| Formula | Symmetry | Case | Theory | Remark | Result | experiment |
|---|---|---|---|---|---|---|
| orthorhombic bismuth oxide | Pccn | - | r2SCAN | - | calculated Kane energy at the minimum direct band gap 0.00 eV | - |
| (20-21)-oriented hexagonal SrRh6As4 surface | P-6m2 | - | r2SCAN | - | surface formation energy 1.14 J/m2 | - |
| CaSn2O5 | Pbam | - | HSE06 | - | calculated lowest direct bandgap 4.09 eV; calculated E_gap with SO coupling 3.97 eV; mass density 5.60 g/cm3; energy relative to competing phases 29 meV/atom | - |
| Y2SnTe | R-3m | - | r2SCAN | - | net spin moment 0.00 μB/atom | - |
| skutterudite Ge3Ir2Se3 | - | - | strained cells' stresses (r2SCAN) | - | input longitudinal modulus for the AMSET calculation 223 GPa | - |
| chalcopyrite copper aluminum disulfide | I-42d | temperature: 300 | HSE06 | - | κ_ph at 300 K along the most thermally conductive direction, from the BTE at the HSE06 level 6.14 W/(m K); κ_L,avg (300 K, isotopically pure, BTE, HSE06) 6.08 W/(m K); proportion of heat-carrying phonon scattering due to 4-phonon interactions at 300 K (Peierls-Boltzmann equation, HSE06 hybrid functional) 15.0 %; phonon mean-free-path at a normalised accumulated thermal conductivity of 0.5 at 300 K (Peierls–Boltzmann equation, HSE06) 196.3 nm; BTE-calculated a-axis lattice thermal conductivity κ_L at T = 300 K at the HSE06 level 6.03 W/(m K); κ_ph,b (300 K, HSE06 BTE) 6.03 W/(m K) | - |
| monoclinic TaNbO4 | C2/m | - | HSE06 | - | formation enthalpy -2.69 eV/atom | - |
| cristobalite-like germanium diselenide | I-42d | - | MPB, on r2SCAN with the gap of HSE06 | - | minimum waveguide pitch (two guides, λ = 1310 nm) 1175 nm | - |
| Ag2CdSiTe4 | I-42m | temperature: 300, bands: hse06, carriers: holes, doping: 19 | AMSET without the carriers' screening of phonons (r2SCAN's bands fitted to HSE06's, with spin-orbit coupling) | - | AMSET-predicted Seebeck coefficient α at n_h = 10¹⁹ cm⁻³ and T = 300 K 221 uV/K; maximum p-type power factor at 300 K from AMSET 9.1 μW/(cm K²); doping-optimised p-type AMSET power factor along the most favourable axis at 300 K 9.6 μW/(cm K²); p-type power factor anisotropy at 300 K (AMSET, best-axis peak over worst-axis value at the same doping) 1.1; dimensionless figure of merit at 300 K, optimized over hole concentration, for an assumed phonon thermal conductivity 0.19 | - |
| orthorhombic Ba3CuZn3 | Imm2 | - | r2SCAN | - | net spin moment 0.00 μB/atom | - |
| B2 LuMg | - | - | r2SCAN | - | bulk modulus B 48 GPa | - |
| trigonal BaInGeH | P3m1 | - | r2SCAN | - | a-axis lattice thermal conductivity at 300 K (r2SCAN, phonon BTE) 5.06 W/(m K); lattice thermal cond. κ_latt ∥ b (T = 300 K, r2SCAN, Boltzmann eq.) 5.06 W/(m K); κ_L,c(300 K) from DFT (r2SCAN) + phonon BTE 3.85 W/(m K); phonon mean free path at which the normalized cumulative κ_L reaches 0.5 (BTE with r2SCAN, T = 300 K) 29.0 nm; isotopically pure average lattice thermal conductivity at 300 K (r2SCAN, BTE) 4.73 W/(m K); four-phonon scattering fraction for heat-carrying modes at 300 K from the Boltzmann transport equation with r2SCAN 8.4 % | - |
| Na2PtO2 | Immm | temperature: 300 | HSE06 | - | κ_ph at 300 K along the most thermally conductive direction, from the BTE at the HSE06 level 48.13 W/(m K); κ_L,avg (300 K, isotopically pure, BTE, HSE06) 21.18 W/(m K); proportion of heat-carrying phonon scattering due to 4-phonon interactions at 300 K (Peierls-Boltzmann equation, HSE06 hybrid functional) 13.1 %; phonon mean-free-path at a normalised accumulated thermal conductivity of 0.5 at 300 K (Peierls–Boltzmann equation, HSE06) 56.1 nm; BTE-calculated a-axis lattice thermal conductivity κ_L at T = 300 K at the HSE06 level 48.13 W/(m K); κ_ph,b (300 K, HSE06 BTE) 8.30 W/(m K) | - |
| monoclinic Sr2EuSbO6 | P21/c | - | Boltzmann equation in r2SCAN | without scattering by spins | κ_L,max/κ_L,min at 300 K (r2SCAN, BTE) 1.06; minimum over directions of the r2SCAN lattice thermal conductivity (LTC) at 300 K 3.00 W/(m K); direction-averaged lattice contribution to the thermal conductivity at 300 K from Boltzmann transport theory at the r2SCAN level 3.08 W/(m K) | - |
| tetragonal Hf4CoGa | P4/mcc | - | r2SCAN | - | mean atomic volume 18.8 Å3/atom | - |
| monoclinic Ga2Se5 | C2/m | - | r2SCAN, of the electrons alone, at long wavelengths | - | double refraction 1.176; refractive index 2.963 | - |
| cubic Mg3HgTe4 | P-43m | temperature: 300 | HSE06 | - | κ_ph at 300 K along the most thermally conductive direction, from the BTE at the HSE06 level 3.03 W/(m K); κ_L,avg (300 K, isotopically pure, BTE, HSE06) 3.09 W/(m K); proportion of heat-carrying phonon scattering due to 4-phonon interactions at 300 K (Peierls-Boltzmann equation, HSE06 hybrid functional) 22.3 %; phonon mean-free-path at a normalised accumulated thermal conductivity of 0.5 at 300 K (Peierls–Boltzmann equation, HSE06) 51.1 nm; BTE-calculated a-axis lattice thermal conductivity κ_L at T = 300 K at the HSE06 level 3.03 W/(m K); κ_ph,b (300 K, HSE06 BTE) 3.03 W/(m K) | - |
| tetragonal CoPt8 | I4/mmm | - | PBEsol | - | mean spin polarization of the phonon-limited electrical conductivity 41 %; maximum current spin polarization in any direction (electron–phonon scattering only) 42 %; magnitude of the mean spin polarization P of the phonon-limited conductivity 41 %; phonon contribution to the resistivity at T = 300 K along the best-conducting axis 9.37 micro-ohm cm | - |
| hexagonal SrSn3O4 | P-62c | - | r2SCAN | - | shear modulus 23 GPa; E 59 GPa | - |
| tetragonal Zn2TeSe | P-4m2 | - | r2SCAN+rVV10 | - | r2SCAN Boltzmann-transport lattice thermal conductivity κ_l along the best-conducting direction at 300 K 13.47 W/(m K) | - |
| orthorhombic LiTa2Se4 | Pnnm | - | r2SCAN+rVV10 | - | mean atomic volume 20.0 Å3/atom | - |
| (110)-oriented tetragonal CuMg4O5 surface | I4/mmm | - | r2SCAN | - | work function Φ 3.62 eV | - |
| rhombohedral Fe7Al3 | R-3m | - | Meep, on r2SCAN+rVV10 | - | wire-grid polarizer extinction ratio at 365 nm 26.9 dB; transmission of the wire grid at 365 nm 66 % | - |
| Ho2O2Se | P-3m1 | - | HSE06+D3 | - | mean atomic volume 16.4 Å3/atom | volume 16.98 Å³/atom (diffraction) |